Simulation summary

| crystal | symmetry | case | experiment | theory | remark | result |
|---|---|---|---|---|---|---|
| orthorhombic Ag5PS4Cl2 | Amm2 | Br_S defect (4-fold site), on 1 of 12 sublattice sites | - | PBE | doubtful: it includes the strain energy of another functional's geometry | ΔE_sub 0.55 eV |
| Na2CrO4 | Cmcm | N substituting for O (3-fold site), 12.5% N | - | mBJ | - | total magnetization of the cell 1 μB; largest on-site spin moment 0.610 μB |
| BiInSe3 | - | sheet | - | HSE06 | - | electron affinity 4.97 eV |
| rhombohedral Sn3SSe5 | R3 | sheet, 2L | - | PBE+D3(BJ) | - | hole effective mass (harmonic mean over directions) 0.367 m_0 |
| h-MgO | P63/mmc | (10-10) surface, 9.1 Å film | MgO (Fm-3m): ionisation energy 6.7 eV (MIES) | HSE06 | - | ionisation energy 6.38 eV |
| anatase TiO2 | I41/amd | (100) surface, 3.8 Å film | TiO2 (anatase, I41/amd): mean surface energy 0.74 J/m² (anhydrous surface) | SevenNet-0 (machine-learned potential) | - | γ_surf 0.44 J/m2 |
| orthorhombic CdZnSeS | I212121 | - | Cd0.5Zn0.5S0.5Se0.5 (wurtzite, P63mc): band gap 2.43 eV (film, 300 K, optical transmission) | PBEsol | - | calculated energy gap 1.04 eV |
| MnP-type nickel germanide(100) surface | - | 5.4 Å thick film | - | revPBE | - | vacuum work function 4.35 eV |